crystal & symmetry & functional & remark & heat of formation [eV/atom] & lab value \\
\hline
Co2GaGe & Fm-3m & WC & - & -0.22 & - \\
Sr$_{2}$IrGe & #160 & DFT (PBEsol) & - & -0.47 & - \\
Ti$_{2}$CoCuAl$_{4}$ & #166 & DFT (r2SCAN) & - & -0.22 & - \\
Li$_{4}$LuSc$_{3}$Te$_{8}$ & #12 & DFT (r2SCAN) & - & -1.38 & - \\
Bi$_{4}$SiS$_{4}$ & #9 & vdW-DF & doubtful: it includes the strain energy of another functional's geometry & -0.33 & - \\
InAu$_{2}$Al$_{2}$P$_{5}$ & #20 & DFT (PBEsol) & - & -0.11 & - \\
Ge$_{7}$Si$_{2}$C$_{3}$ & #156 & DFT (PBEsol) & - & 0.49 & - \\
WIr$_{2}$Co & #40 & DFT (r2SCAN) & - & -0.19 & - \\
SrAg$_{2}$Sn$_{3}$ & #191 & RPA@r2SCAN & - & -0.19 & - \\
ordered TiSe$_{0.25}$Te$_{1.75}$ & #6 & rev-vdW-DF2 & - & -0.65 & - \\
NbTi$_{2}$S$_{2}$Se$_{4}$ & #156 & rev-vdW-DF2 & - & -1.07 & - \\
CsTlSe & #129 & SCAN & - & -0.83 & - \\
B1 ZnTe & - & AM05 & - & -0.09 & ZnTe (F-43m): formation enthalpy = -30 kcal/mol, or -0.65 eV/atom (298 K) \\
LuAgPb & #186 & DFT (r2SCAN) & - & -0.40 & - \\
PbMgSe$_{2}$ & #8 & DFT (PBEsol) & - & -0.86 & - \\
V2In2C & P63/mmc & DFT (PBEsol) & - & -0.32 & - \\
nevskite (BiSe) & - & PET-MAD-S 1.6 (machine-learned potential) & doubtful: it includes the strain energy of another functional's geometry & -0.36 & formation enthalpy = -48.1 kJ/mol, or -0.249 eV/atom (298.15 K, direct synthesis calorimetry) \\
Ga$_{2}$Te$_{3}$ & #70 & DFT (r2SCAN) & doubtful: it includes the strain energy of another functional's geometry & -0.16 & Ga2Te3 (F-43m): formation enthalpy = -199 kJ/mol, or -0.4125 eV/atom (298 K, calorimetry) \\
Sn$_{3}$WTe$_{2}$S$_{2}$Se$_{4}$ & #6 & DFT-LDA & doubtful: it includes the strain energy of another functional's geometry & -0.24 & - \\
C12H16CdN2S8 & C2/m & rVV10 & - & -0.08 & - \\
CaB2O3F2 & P31m & hybrid DFT (HSE06) & - & -3.05 & - \\
CsSnBiBr$_{6}$ & #162 & SCAN & doubtful: it includes the strain energy of another functional's geometry & -1.12 & - \\
C$_{9}$Si$_{7}$ & #156 & DFT-LDA & doubtful: it includes the strain energy of another functional's geometry & 0.46 & - \\
ScBi$_{2}$FeO$_{6}$ & #148 & DFT (r2SCAN) & - & -1.97 & - \\
Sc$_{4}$SbTe$_{2}$Se & #139 & MACE-MPA-0 (machine-learned potential) & - & -1.19 & - \\
Co$_{2}$Pt$_{6}$Ni & #69 & DFT (r2SCAN) & - & -0.15 & - \\
GaAl$_{2}$BN$_{4}$ & #10 & DFT (PBEsol) & - & -0.48 & - \\
ordered P$_{2}$Se$_{2.75}$S$_{0.25}$ & #1 & r2SCAN+D3(BJ) & - & -0.08 & - \\
Ni12AlP3 & P4/mmm & DFT (r2SCAN) & - & -0.30 & - \\
Li3AgH4Se4 & P2 & hybrid DFT (HSE06) & - & -0.57 & - \\
ZrTaSi & #189 & hybrid DFT (HSE06) & - & -0.74 & - \\
LuGa$_{3}$ & #139 & r2SCAN-L & doubtful: it includes the strain energy of another functional's geometry & -0.41 & LuGa3 (Pm-3m): formation enthalpy = -209 kJ/mol (high-temperature direct synthesis calorimetry) \\